{"compound": "tetradymite (Bi2Te2S)", "space_group": "R-3m", "experiment": "density = 7550 kg/m³, or 7.55 g/cm³ (tetradymite)", "method": "r²SCAN+D4", "mass per unit volume [g/cm³]": 7.26}
{"compound": "Mg₄As₂Te", "space_group": "Fd3̄m", "method": "HSEsol", "enthalpy of formation [eV atom⁻¹]": -0.8}
{"compound": "cubic RuTe₂", "experiment": "highest zone-centre phonon = 247 cm⁻¹ (single crystal, 80 K, far-infrared reflectance peak)", "method": "HSE06", "ω_max(Γ) in HSE06 without LO-TO splitting [cm-1]": 246, "IR intensity of the strongest mode (HSE06) [km/mol per formula unit]": 774, "summed intensity of all IR-active modes per unit volume with the HSE06 hybrid functional [km/mol per Å³]": 14.15, "HSE06 intensity of the strongest IR band as a share of the total IR intensity [%]": 84, "HSE06 frequency of the most intense IR mode [cm-1]": 246}
{"compound": "TaSrS₃", "space_group": "Pnma", "method": "r²SCAN", "enthalpy of formation [eV atom⁻¹]": -1.6}
{"compound": "Ca₃Sb₂", "space_group": "P3̄m1", "system": "temperature: 900, bands: hse06, carriers: holes, doping: 19", "method": "strained cells' stresses (r²SCAN)", "longitudinal (P-wave) modulus fed into AMSET [GPa]": 53}
{"compound": "NbTiHgLiO₆", "space_group": "Pc", "method": "HSE06, of the electrons alone, at long wavelengths", "Δn": 0.104, "index of refraction": 2.303}
{"compound": "TbTeF", "space_group": "P2₁3", "system": "(221) surface plane", "method": "r²SCAN", "surface energy per unit area [J/m²]": 0.6}
{"compound": "omeiite (OsAs₂)", "space_group": "Pnnm", "system": "(101) surface plane", "method": "r²SCAN", "surface energy per unit area [J/m²]": 1.5}
{"compound": "Al₂GaN₃", "space_group": "Cmc2₁", "system": "temperature: 300, grain: 20", "method": "Boltzmann equation in the hybrid HSE06", "average κ_L at room temperature (HSE06, BTE) [W m⁻¹ K⁻¹]": 111.21, "LTC in the most thermally resistive direction at room temperature from the phonon Boltzmann equation at the HSE06 level [W m⁻¹ K⁻¹]": 105.14, "ratio of largest to smallest principal lattice thermal conductivity at room temperature from the phonon Boltzmann equation at the HSE06 level": 1.14, "average phonon linewidth-to-frequency ratio at room temperature from the Boltzmann transport equation with HSE06 [%]": 0.28, "coherence fraction κ_C/κ_L at room temperature (HSE06, BTE) [%]": 0.17, "κ_l,avg (HSE06, T = 300 K, grain size 20 nm) [W m⁻¹ K⁻¹]": 12.0}
{"compound": "chalcopyrite InCuS₂", "experiment": "formation enthalpy = -222 kJ/mol, or -0.574 eV per atom (give or take 0.034, from 902 to 1,110 K, by Knudsen-cell mass spectrometry)", "method": "HSE06", "enthalpy of formation [eV atom⁻¹]": -0.6}
{"compound": "Sn₃Pd₄Ca₂", "space_group": "Cmce", "method": "r²SCAN, from the optical spectrum", "intraband plasma energy ħω_p [eV]": 4.05}
{"compound": "Ca2B2O5", "space_group": "P21/c", "method": "r²SCAN, of the electrons alone, at long wavelengths", "Δn": 0.064, "index of refraction": 1.658}
{"compound": "Bi₂PbSe₄", "space_group": "R3̄m", "method": "r²SCAN+rVV10", "shear modulus G [GPa]": 22.3, "Young's modulus (Y) [GPa]": 55.7}
{"compound": "Nb₂TaNaO₅F₆", "space_group": "C2/c", "method": "r²SCANh", "calculated direct band gap [eV]": 5.02, "calculated band gap with SOC [eV]": 4.65, "mass per unit volume [g/cm³]": 4.26, "E_compound − E_competing phases [meV per atom]": 38}
{"compound": "ZnLi₂GeO₄", "space_group": "Pmn2₁", "method": "PBEsol", "mass per unit volume [g/cm³]": 4.18, "E_compound − E_competing phases [meV per atom]": -17}
{"compound": "WZrO₄", "space_group": "I4₁/amd", "method": "r²SCAN+U", "phonon mean free path at 50% cumulative lattice thermal conductivity at room temperature (BTE, r2SCAN+U) [nm]": 30.1, "r2SCAN+U four-phonon scattering fraction for heat-carrying modes at room temperature [%]": 4}